formula, space group, case, observed, theory, remark, result
rhombohedral TaVCN, R3m, -, -, DFT (PBEsol), -, "mass per unit volume 10.92 g/cm^3; average distance from each atom to its closest neighbor 2.098 Å; length of lattice vector a 3.035 Å; c-axis lattice parameter 14.75 Å; ⟨dNN⟩ (V site, 6-fold coordination) 2.116 Å"
WMoSe4, P-6m2, +1.2% biaxial strain in the (0001) plane, "Mo0.5W0.5Se2 (monolayer, P63/mmc): optical gap 1.63 eV (monolayer, 12 K, photoluminescence)", PBE+D3(BJ), -, calculated electronic band gap 0.76 eV
orthorhombic SiPbN₂F₂, Cmmm, at 2.5 gigapascals, -, DFT (PBEsol), -, length of lattice vector a 6.227 Å; length of lattice vector b 7.448 Å; c-axis lattice parameter 2.975 Å; mass per unit volume 7.251 g/cm^3; average distance from each atom to its closest neighbor 1.889 Å; minimum distance from Pb to its nearest neighbors 2.013 Å
CaMgRb2F6, Fm-3m, -, -, DFT (PBE), -, V/N 16.0 Å^3/atom
BaZrAg2Sb4, P4mm, -, -, r2SCAN meta-GGA, -, D(E) averaged from about 0.2 eV below to about 0.2 eV above EF 0.341 states/eV per atom
RbCa4AsO3, P-6m2, -, -, DFT (PBE), -, V/N 25.0 Å^3/atom
InGaScAlS6, R3, -, -, SevenNet-0 (machine-learned potential), -, formation energy from the elements -0.95 eV atom⁻¹
hexagonal Hf₃Si₃N₈, P-6, -, -, HSE03, -, calculated Eg (direct) 3.164 eV
trigonal Fe₃CoNi₂, P3m1, -, -, PET-OMat-S (machine-learned potential), -, Voigt–Reuss–Hill shear modulus 96.95 GPa; Young's modulus E in the Hill approximation 191.8 GPa; elastic constant C11 201.8 GPa; elastic constant C12 4.57 GPa; elastic constant C13 -21.23 GPa; elastic constant C33 235.2 GPa
monoclinic vanadous chloride, C2/m, -, -, PET-OMat-S+D3(BJ) (machine-learned potential), doubtful: it relaxed to a cell whose proportions differ from the given one's by over 8%, V/N 20.8 Å^3/atom
rhombohedral tricalcium tungstate, R-3, "biaxial ε∥ = -1%, (0001) plane", -, r2SCAN meta-GGA, -, total energy per atom referenced to zero strain 1.793 meV per atom; mean in-plane stress (negative in compression) -1.881 GPa
In3Al3P4As2, Cm, "+1.6% biaxial strain in the (010) plane, other dimensions held", -, DFT (PBEsol), -, hole conductivity effective mass (directional harmonic mean) 0.220 m0; total energy per atom referenced to zero strain 6.168 meV per atom; mean in-plane stress (negative in compression) 2.562 GPa
trigonal MnZnOTe, P3m1, "biaxial ε∥ = -1%, (0001) plane", -, DFT (PBE), -, total magnetic moment per atom 1.25 Bohr magnetons per atom
rhombohedral GaAl₆N₇, R3m, "biaxial ε∥ = +1.5%, (0001) plane", -, r2SCAN+D3(BJ), -, effective mass of electrons 0.39 m0
rhombohedral InCu₃O₂, R-3m, at 7.5 gigapascals, -, DFT (PBEsol), -, lowest zone-center optical phonon frequency (negative if imaginary) 65.66 cm⁻¹
Al2GeO4F2, Pnma, -, "volume 10.11 Å³/atom (302 K, diffraction)", CHGNet 0.3.0 (machine-learned potential), -, V/N 10.5 Å^3/atom
CoTe, P63/mmc, -, -, DFT (PBE), -, D(E) averaged from about 0.2 eV below to about 0.2 eV above EF 0.859 states/eV per atom; mean Fermi speed 3.481 10⁵ m/s
monoclinic Pt₂Pd₃RuSi₃, Pm, uniaxial strain ε = -1.5% along [100], -, DFT (PBEsol), -, V/N 14.1 Å^3/atom
bct Sn, I4/mmm, -, "bulk modulus 56.65 GPa (body-centered tetragonal, high-pressure phase, extrapolated to zero pressure, diamond anvil XRD)", DFT (PBEsol), -, bulk modulus 55 GPa
monoclinic Fe₃Pt₃PdNi₅, Pm, uniaxial strain ε = +1.5% along [100], -, r2SCAN meta-GGA, -, total magnetic moment per atom 1.28 Bohr magnetons per atom
tetragonal TiAgAl₂, P4/mmm, -, -, DFT (PBE), -, calculated electronic band gap 0.00 eV
orthorhombic TiTaSi₄, F222, "biaxial ε∥ = -1.5%, (001) plane", -, DFT (PBE), -, D(E) averaged from about 0.2 eV below to about 0.2 eV above EF 0.274 states/eV per atom; total energy per atom referenced to zero strain 7.711 meV per atom; mean in-plane stress (negative in compression) -5.619 GPa
monoclinic HfZr₃O₈, P2, -, -, DFT (PBEsol), -, calculated Eg (direct) 4.341 eV
orthorhombic bismuth selenide chloride, Pnma, -, -, DFT-LDA, -, V/N 26.2 Å^3/atom